At the mBJ level, MgGeAs2 (I-42d) shows a computed largest Eg near the Fermi energy of 1.590 eV and a computed E_LUMO − E_HOMO of 1.590 eV.
According to PET-OMat-S (machine-learned potential), AgZnCdAlS4 (I-4) has a bulk modulus B0 of 62 GPa.
According to HSE06, Nb2O5 (niobium pentoxide) (C2/m) has an isotropic Poisson ratio (VRH) of 0.330, a vL (polycrystal) of 5.295 km s⁻¹, an isotropic aggregate VS of 2.667 km s⁻¹ and a Debye temperature ΘD from the average sound velocity of 341.9 K. Experimentally, Nb2O5 (P2/m) has a Poisson's ratio of 0.32 (polycrystal, 295 K, sonic resonance).
According to HLE17, ordered Sc0.375Ga0.625N (I-4m2) has a directionally averaged hole effective mass (harmonic mean) of 1.726 m₀ and a median optical excitation energy of 6.336 eV.
At the r2SCAN+D3(BJ)-ATM level, the (11-20) surface of In2AlNAs2 (P3m1) (5.9 Å film) shows an ionization potential (IP) of 5.12 eV.
According to HSE06, a nitrogen-for-sulfur substitution (next to 3 Cd) in PbCd3S4 (Cm) (1 in every 16 substituted) (remark: doubtful: it includes the strain energy of another functional's geometry) has an energy of substitution of 3.55 eV.
At the HISS level, Pb2CdSeTe2 (C2/m) shows a computed E_gap of 0.83 eV.
According to r2SCAN, the (110) surface of ScPdIn2 (C2/m) (4.5 Å film) has a surface energy per unit area of 1.05 J/m2.
At the HSE06 level, the (110) surface plane of Sr2Pd3 (Cmce) (7.2 Å thick) shows a computed E_gap of 0.00 eV.
At the HSE06 level, Cd2SPo (I-42d) shows a V/N of 31.3 A^3/atom.
At the AM05 level, an iridium-for-nickel substitution in rhombohedral nickel carbide (1 in every 24 substituted) (remark: doubtful: it includes the strain energy of another functional's geometry) shows an energy of substitution of 0.63 eV.
According to PBEsol, a (100) thin film of Pd2Au6Al (approximately 14 Å thick, indexed in the unit cell of the ordered structure) has a unit cell dimension a of 2.909 Å, a b of 7.083 Å, an average distance from each atom to its closest neighbor of 2.664 Å and a thickness t measured between outermost atomic centres of 12.78 Å.
At the r2SCAN level, VMoNi12Ga2 (I4/mmm) shows a V/N of 11.1 A^3/atom.
According to r2SCAN+D3(BJ)-ATM, the (101) surface plane of α-sodium alanate (9.0 Å thick) has an EA of 0.72 eV.
At the r2SCAN level, Ca2Ni (P-1) shows a unit cell dimension a of 3.969 Å, a b of 6.010 Å, a unit cell dimension c of 7.697 Å, a theoretical density of 2.648 g/cm3, an average distance from each atom to its closest neighbor of 2.708 Å and an average distance from Ca to its 3 nearest neighbors of 2.928 Å.
According to PBEsol, the (010) surface plane of Pd2Au3Sn2 (C2/m) (8.7 Å thick) has an average distance from each atom to its closest neighbor of 2.719 Å, a slab thickness between the outermost nuclei of 6.861 Å and a shortest interatomic distance of 2.615 Å.